First-principles data

matlockite-type SrBrF [P4/nmm, no. 129]; r2SCAN, fully quasi-harmonic; αV/3 at room temperature (r2SCAN, full QHA): 34.5 ×10⁻⁶ K⁻¹
F7 Lu2 Rb1 [Cmmm, no. 65]; r²SCAN (remark: without LO-TO splitting); highest Γ-point phonon frequency: 523 1/cm
Rb2WO4 [Fd-3m]; G0W0@r2SCAN; min. Eg^dir (G0W0, r2SCAN start): 7.43 eV; difference between the direct and fundamental band gaps (G0W0 from r2SCAN): 0.18 eV
Ir1 Sn2 [Fm-3m, no. 225]; phonons alone in r2SCAN, at 300 K; electron mean free path λ at room temperature (r2SCAN): 8.5 nm
As2 Ga1 Tl1 [Pmn21, no. 31]; r2SCAN+rVV10; cell volume per atom: 26.0 A^3/atom
LiMgPt2 [Imm2]; r²SCAN; magnetic moment: 0.00 Bohr magnetons per atom
Cs1 Na1 Te2 Zn1 [C2/c, no. 15]; r2SCAN+rVV10; E_form: -0.96 eV per atom
B6 Ga4 O40 P10 [P-4, no. 81]; r²SCAN; crystallographic density Dx: 3.03 g/cc; decomposition energy (negative if stable): 19 meV per atom; E_coh: 5.66 eV per atom
N2 Sn1 Sr1 [I-42d, no. 122]; r2SCAN+rVV10, averaged at 300 K; mean hole effective mass mh*: 0.92 mₑ
In7 Nb3 Pd8 [P4/mmm, no. 123]; r2SCAN, for the best-conducting or the mean polarisation (remark: above a zero of ε1 at 4.21 eV that is too damped to count); energy ħω_pl of the lowest plasma resonance (highest-conductivity or mean polarisation): 12.25 eV
KAu4Cd2 [I4/mmm]; r²SCAN; crystallographic density Dx: 11.87 g/cc; E_coh: 2.64 eV per atom; DOS(EF): 0.217 per eV per atom
antiperovskite Ca3AuN; r²SCAN; cell volume per atom: 22.2 A^3/atom [experiment: volume 22.42 Å³/atom (diffraction)]
C4H2N2 [P-1, no. 2]; HSE06+D3; cell volume per atom: 12.3 A^3/atom
WNi4P16 [C2/c], wavelength: 633, thickness: 10; r²SCAN; colour coordinate b*: -1; CIE 1976 a,b chroma: 1; solar absorptivity of a planar surface: 50 %; luminous transmittance in daylight (10 nm film): 21 %; width of the photon-energy interval showing hyperbolic behaviour: 0.00 eV; polarised reflectance contrast ΔR at 633 nm: 6 points
Rb2 Te1 [Pnma, no. 62]; a calculation of effective masses (r2SCAN on HSE06+D3's structure, without spin-orbit coupling); lowest hole effective mass in any crystal direction: 2.53 mₑ; largest principal effective mass of holes: 5.43 mₑ; VB1–VB2 splitting at the VBM: 0.07 eV; smallest splitting between the lowest and next conduction bands near the conduction band minimum: 0.82 eV; minimum splitting between the top two valence bands near the VBM: 0.00 eV
Al3 Zr2 [Fdd2, no. 43]; linear response in r2SCAN; electron-phonon coupling strength: 0.32